formula & symmetry & case & functional & remark & theoretical band gap Eg [eV] & lab value \\
\hline
ordered Cd0.5Zn0.5O & P3m1, trigonal & - & PBE & doubtful: the gap is so narrow that the bands may be crossed or inverted & 0.0 & - \\
ordered W0.5Mo0.5S2 & Pmmn, orthorhombic & two-dimensional structure, 1-layer slab & PBE & - & 1.8 & W0.5Mo0.5S2 (alloy, P63/mmc): optical gap = 1.87 eV (1 layer, reflectance contrast at room temperature) \\
(001) scheelite-type AgReO4 surface & - & t_film = 11.3 Å & HSE06@PBE & - & 3.7 & - \\
(11-20) B2NP surface & R3m, rhombohedral & t_film = 5.8 Å & HSE06 & - & 2.1 & - \\